trigonal CSn<sub>2</sub>SiO<sub>8</sub> (P3m1, #156) was studied in r2SCAN meta-GGA, where its hole eff. mass (directional harmonic avg.) equals 3.743 m_0. Fe2OF3 (Amm2) was studied in CHGNet 0.3.0 (machine-learned potential), where its mean atomic volume equals 12.3 Å^3/atom. rhombohedral barium fluorogermanate (R-3m, #166) ((0001) plane strained biaxially by +0.8%) was studied in MACE-MPA-0 (machine-learned potential) (remark: without LO-TO splitting), where its highest Γ-point phonon frequency equals 579 1/cm. SnGe (F-43m) (-1.5% biaxial strain in the (110) plane) was studied in PET-OMat-S (machine-learned potential), where its total energy per atom referenced to zero strain equals 4.127 meV atom⁻¹ and its average in-plane stress (tensile positive) equals -1.506 GPa. Within HSE06 hybrid DFT, CsMnAs (P4/nmm) is found to have a magnetic moment of 0.02 μB/atom. Within DFT (PBEsol), CuCo (P-6m2) is found to have a magnetic moment of 0.79 μB/atom. Within HSEsol, orthorhombic WMo<sub>2</sub>Si<sub>6</sub> (C222, #21) is found to have a calculated minimum direct energy gap of 1.092 eV. cubic Ag<sub>3</sub>V<sub>5</sub>P<sub>6</sub> (I-43m, #217) was studied in DFT (PBE), where its magnetic moment equals 0.44 μB/atom. orthorhombic Ge<sub>2</sub>ZrSnO<sub>6</sub> (Amm2, #38) was studied in LAK, where its hole eff. mass (directional harmonic avg.) equals 1.152 m_0. Within HSE06@PBE, a 2D sheet of tin(IV) sulfide (isotropic in-plane strain of +0.75%) is found to have an ionization potential (IP) of 7.37 eV. Within DFT (PBE), cubic titanium monocarbide (remark: without LO-TO splitting) is found to have a highest Γ-point phonon frequency of 512 1/cm. monoclinic Al<sub>8</sub>C<sub>3</sub>Sn<sub>3</sub> (C2/m, #12) was studied in PBE+D3 (remark: doubtful: it includes the strain energy of another functional's geometry), where its formation enthalpy equals 0.21 eV atom⁻¹. hexagonal Ta<sub>5</sub>VN<sub>6</sub> (P-6, #174) (under uniaxial strain of -0.5% in the [1-100] direction) was studied in r2SCAN meta-GGA, where its average transverse strain equals 0.127 %. tetragonal LiBaGaP<sub>2</sub> (I-4m2, #119) was studied in PBE+D3, where its hole eff. mass (directional harmonic avg.) equals 0.265 m_0. Measurements on Si3N4 (P63/m) find a volume of 10.39 Å³/atom (150 K, diffraction). Within PBEsol+D3, β-trisilicon tetranitride is found to have a mean atomic volume of 10.5 Å^3/atom. spinel magnesium gallium oxide was studied in DFT (PBE), where its CBM effective mass equals 0.27 m_0.